First-principles data

We ran DFT-LDA on C49 TiSi2 (Cmcm) and found that its average volume per atom is 14 Å³/atom. As measured, TiSi2 (Fddd) has a volume of 14.14 Å³/atom (diffraction).
When tetragonal YGaN2 (P-4m2, No. 115) (at 5 GPa) is calculated with PET-MAD-S 1.6 (machine-learned potential), the average volume per atom is 14 Å³/atom.
We ran DFT (PBEsol) on AlB2-type zirconium diboride and found that its average volume per atom is 10 Å³/atom. Experiment gives it a volume of 10.18 Å³/atom (diffraction).
When B2 CoAl (Pm-3m) (at 3 GPa) is calculated with DFT (PBEsol), the average volume per atom is 11 Å³/atom.
When zinc blende beryllium sulfide (at 3 GPa) is calculated with PBE+D4, the average volume per atom is 14 Å³/atom.
We ran revPBE on trigonal AgCuSn2 (P-3m1, No. 164) and found that its average volume per atom is 23 Å³/atom.
When wurtzite aluminum nitride (+0.5% biaxial strain in the (0001) plane) is calculated with PET-MAD-S 1.6 (machine-learned potential), the average volume per atom is 10 Å³/atom. As measured, unstrained AlN (P63mc) has a volume of 10.43 Å³/atom (diffraction).
We ran EAM (force field) on monoclinic PtCuAl2 (P2/m, No. 10) (remark: doubtful: it relaxed to a cell whose proportions differ from the given one's by over 8%) and found that its average volume per atom is 14 Å³/atom.